Computed values

rocksalt zirconium mononitride, -2.4% (111) biaxial strain by r2SCAN-L -> volume 11.8 Å³ per atom [experiment: unstrained ZrN (Fm-3m): volume = 11.99 Å³/atom (diffraction)]
MgAg2Al2 (space group C2/m), +2.4% (001) biaxial strain by PET-MAD-S 1.6 (machine-learned potential) -> volume 17.9 Å³ per atom
SnGe7Pb4 (space group P3m1) by PET-MAD-S 1.6 (machine-learned potential) -> volume 30.1 Å³ per atom
YScCuNi (space group F-43m) by r2SCAN -> volume 18.1 Å³ per atom
BeZn2CdTe4 (space group P-42m) by PBEsol -> volume 27.8 Å³ per atom
barium disilicide (space group P6/mmm), +0.5% [11-20] uniaxial strain by LDA -> volume 23.8 Å³ per atom [experiment: unstrained BaSi2 (P6/mmm): volume = 26.87 Å³/atom (diffraction)]
strontium zinc oxide (space group R-3m) by r2SCAN -> volume 13.0 Å³ per atom [experiment: SrZnO2 (Pnma): volume = 13.90 Å³/atom (diffraction)]
Ti3Pd5 (space group P4/mmm), -1.5% biaxial strain in the (001) plane by MACE-MPA-0 (machine-learned potential) -> volume 15.6 Å³ per atom
NaLaTiO4 (space group P4/nmm) by r2SCAN -> volume 13.2 Å³ per atom
WNi3 (space group P6_3/mmc) by SevenNet-l3i5 (machine-learned potential) -> volume 11.9 Å³ per atom
NaRa2O6Br (space group Fm-3m), -1% biaxial strain in the (001) plane by LAK -> volume 14.7 Å³ per atom
SnSi4 (space group C2/m) by PBEsol -> volume 22.5 Å³ per atom
YScO4 (space group Cm), pressure: 6 GPa by r2SCAN+D3(BJ)-ATM -> volume 11.3 Å³ per atom
CoNi2Al (space group R-3m) by PBEsol -> volume 11.2 Å³ per atom
zinc telluride (space group P4_2/mnm) by HSE06 -> volume 30.5 Å³ per atom [experiment: ZnTe (F-43m): volume = 28.08 Å³/atom (diffraction)]
RuPd2NiGe2 (space group P-4m2), +1.5% uniaxial strain along [001] by PET-OMat-S (machine-learned potential) -> volume 14.7 Å³ per atom
CuSn2 (space group Fm-3m) by r2SCAN -> volume 22.1 Å³ per atom
SbAsSSe2 (space group C2/m) by SCAN+rVV10 -> volume 24.4 Å³ per atom
Cu3Co (space group R-3m) by HSE12s -> volume 12.5 Å³ per atom
BeCu2SnSe2S2 (space group C2) by HSE06 -> volume 20.1 Å³ per atom
InScCu2O2Te2 (space group P4mm), pressure: 5 GPa by PBEsol -> volume 16.2 Å³ per atom
B5P2AsBi2 (space group C2) by r2SCAN -> volume 15.1 Å³ per atom
LiTiRhPb (space group F-43m) by BLYP -> volume 17.2 Å³ per atom
MgPbSSe (space group P4/mmm) by revTPSS -> volume 24.3 Å³ per atom